{"compound": "Al", "method": "r2SCAN+rVV10", "V/N [Å^3/atom]": 15.8, "lab value": "volume = 16.60 Å³/atom (diffraction)"}
{"compound": "RuIr3Ni2Si3", "space_group": "P3m1", "system": "-1% uniaxial strain along [0001]", "method": "r2SCAN", "length of lattice vector a [Å]": 3.864, "lattice parameter c [Å]": 9.871, "density ρ [g/cc]": 11.44, "⟨d_NN⟩ [Å]": 2.352, "shortest Si–neighbor distance in the first coordination shell [Å]": 2.249, "longest Si–neighbour distance in the first coordination sphere [Å]": 2.650}